Simulation summary

Q: What does revPBE give for kagome metal CsTi3Bi5?
A: The a-axis length is 5.861 angstrom and the c lattice constant is 10.400 angstrom.

As measured, Cu2MnIn (Fm-3m) has a = 6.187 Å (Cu2MnAl type).
Q: What does r²SCAN give for Cu2MnIn (space group Fm-3m)?
A: The a-axis length is 6.177 angstrom.

Q: What does revPBE give for HgCdSBr (space group Cmmm)?
A: The a-axis length is 12.008 angstrom, the cell length b is 33.825 angstrom and the c lattice constant is 4.298 angstrom.

As measured, Re3B (Cmcm) has a = 2.89, b = 9.313, c = 7.258 Å (diffraction, on the paper's own axes).
Task: estimate the r²SCAN0 result for orthorhombic Re3B (space group Cmcm).
Answer: a-axis length 2.881 angstrom, cell length b 9.298 angstrom and c lattice constant 7.212 angstrom

In the lab, Li2ZrO3 (C2/c) shows a = 5.422, b = 9.022, c = 5.419 Å (neutron powder diffraction, on the paper's own axes).
Q: What does BEEF-vdW give for m-lithium metazirconate?
A: The a-axis length is 5.448 angstrom, the cell length b is 9.093 angstrom, the c lattice constant is 5.453 angstrom and the β angle is 112.48 °.

Measurements on BaH2 (Pnma) find a = 6.81, b = 4.168, c = 7.87 Å (powder X-ray diffraction, on the paper's own axes).
Task: estimate the SCAN result for orthorhombic BaH2 (barium hydride) (space group Pnma).
Answer: a-axis length 6.793 angstrom, cell length b 4.138 angstrom and c lattice constant 7.856 angstrom

When Rh (Fm-3m) is measured, a = 3.796 Å (fcc, 293 K).
Task: estimate the B3LYP result for Rh (rhodium metal).
Answer: a-axis length 3.844 angstrom

As measured, AuSe (C2/m) has a = 8.363 Å (powder X-ray diffraction, on the paper's own axes).
Task: estimate the HSE06+D3 result for monoclinic AuSe (gold monoselenide) (space group C2/m).
Answer: a-axis length 8.057 angstrom, cell length b 3.665 angstrom, c lattice constant 6.303 angstrom and β angle 107.31 °

In experiments on Nd2Zr2O7 (Fd-3m), a = 10.67 Å (pyrochlore).
Q: What does PBE0 give for Nd2Zr2O7 (space group Fd-3m)?
A: The a-axis length is 10.686 angstrom.

As measured, YbFeO3 (Pnma) has a = 5.557, b = 7.57, c = 5.233 Å (diffraction, on the paper's own axes).
Q: What does PBE0 give for orthoferrite YbFeO3 (space group Pnma)?
A: The a-axis length is 5.549 angstrom, the cell length b is 7.587 angstrom and the c lattice constant is 5.228 angstrom.

In the lab, NbB2 (P6/mmm) shows a = 3.09, c = 3.31 Å (C32).
Task: estimate the HSE06 result for AlB2-type niobium diboride.
Answer: a-axis length 3.097 angstrom and c lattice constant 3.289 angstrom

Experiment gives Na (Im-3m) a = 4.28 Å.
Q: What does HSE06+D3 give for Na (space group Im-3m)?
A: The a-axis length is 4.052 angstrom.